First-principles data

## VHfN2F2 (Pm), strained +1.5% in shear between [100] and [010]
DFT-PBEsol results
magnetic moment: 0.17 μB/atom

## VSSe (P3m1)
DFT (LDA) results
remark: doubtful
magnetic moment: 0.00 μB/atom

## Ni3Pd intermetallic (Fm-3m), pressurized to 4 GPa
DFT-PBE results
magnetic moment: 0.53 μB/atom
lab value: Ni0.75Pd0.25 (alloy, Fm-3m) at ambient pressure: saturation moment per atom = 0.59 μB

## NiMn3Sb3As5 (Pm)
AM05 results
remark: not the ground state
magnetic moment: 0.18 μB/atom

## dimanganese antimonide (Mn2Sb) (P4/nmm), antiferromagnetic order between adjacent (100) planes
WC results
magnetic moment: 0.00 μB/atom
lab value: Mn2Sb (Cu2Sb (C38) type, P4/nmm): saturation moment per atom = 0.624 μB (extrapolated to 0 K, magnetization)

## gold manganese antimonide AuMnSb (I-4m2)
DFT-r2SCAN results
magnetic moment: 0.00 μB/atom

## ScFe2Al10 (Cmcm)
DFT-PBE results
magnetic moment: 0.00 μB/atom

## cubic BaFeO3 (Pm-3m), spins alternating (111) planes
DFT-PBE results
magnetic moment: 0.00 μB/atom
lab value: BaFeO3 (cubic perovskite, Pm-3m): saturation moment per atom = 0.7 μB (powder, in a saturating field, magnetisation)